monoclinic Mo2NbO8 in C2/m, neutral vacant oxygen site (VO) / r2SCAN+rVV10 / change in net magnetic moment per vacancy 0.80 μ_B
1T-hafnium disulfide / a calculation of effective masses (r2SCAN on HSE06+D3's structure, without spin-orbit coupling) / absolute VBM offset between spin channels 0.00 eV
tau-manganese aluminum, (201) face / r2SCAN / surface formation energy 1.8 J m⁻²
CdInSbTe in R3m / r2SCAN+rVV10 / volumetric mass density 5.70 g/cm3 / formation energy with respect to competing phases 18 meV/atom / crystal binding energy relative to isolated atoms 2.64 eV per atom
Mg2AuAl in Cmcm, (112) surface, slab: large / r2SCAN / F adsorption energy (r2SCAN) -2.108 eV
tetragonal CdCu2GeTe4 in I-42m / r2SCAN+rVV10, quasi-harmonic to first order / average linear CTE at 300 K (r2SCAN) 9.2 ppm/°C / average linear thermal expansion coefficient from 300 to 1000 K calculated with r2SCAN 9.6 ppm/°C / average Grüneisen parameter at 300 K (r2SCAN) 1.04 / constant-volume thermal pressure coefficient at 300 K from the r2SCAN functional 1.47 MPa/K
rhombohedral CuGe64 in R-3m, beryllium interstitial (Be(i)) / r2SCAN / V(host + one Be atom) − V(host) 6.4 Å³ / change in the cell's net magnetic moment due to a single beryllium interstitial 0.00 μ_B
cubic InBa3N in Pm-3m, (210) face / r2SCAN / work function Φ 2.3 eV
cubic Zn4Se3S in P-43m / an optimally tuned hybrid (PBE-based, with a spin-orbit correction) / computed lowest direct band gap minus fundamental band gap from the optimally tuned hybrid 0.00 eV
wolframite-type ScTaO4 in P2/c, Cr on Sc's site / the study of a defect (r2SCAN, along one configuration coordinate) / defect luminescence FWHM at 300 K 0.64 eV / Huang–Rhys parameter S of the defect center 10.7
Ni2Al in P-3m1, (10-10) surface, no spin / r2SCAN / work function Φ 4.6 eV
trigonal ditungsten carbide (W2C) in P-31m / PBEsol / rigidity modulus 181 GPa / elastic modulus (E) 465 GPa; vs experiment: Young's modulus 444 GPa (polycrystal, extrapolated to zero porosity from the density dependence)